{"formula": "cubic antiperovskite Ba3SnO", "case": "+3% biaxial strain in the (001) plane, other dimensions held", "xc": "r2SCANh+SOC", "calculated energy band gap [eV]": 0.35}
{"formula": "TeO3", "sg": "R-3c, rhombohedral", "case": "-2.4% uniaxial strain along [0001], other dimensions held", "measured": "unstrained TeO3 (VF3-type rhombohedral (phase I, beta-TeO3), R-3c): band gap = 3.25 eV (powder)", "xc": "r2SCAN", "calculated energy band gap [eV]": 2.21}
{"formula": "InSbS4", "sg": "P-1", "case": "on the lattice of InSbSe4", "xc": "HSEsol", "calculated energy band gap [eV]": 0.00}
{"formula": "Ni4AuAl3", "sg": "P4/mmm, tetragonal", "xc": "HSE06", "calculated energy band gap [eV]": 0.00}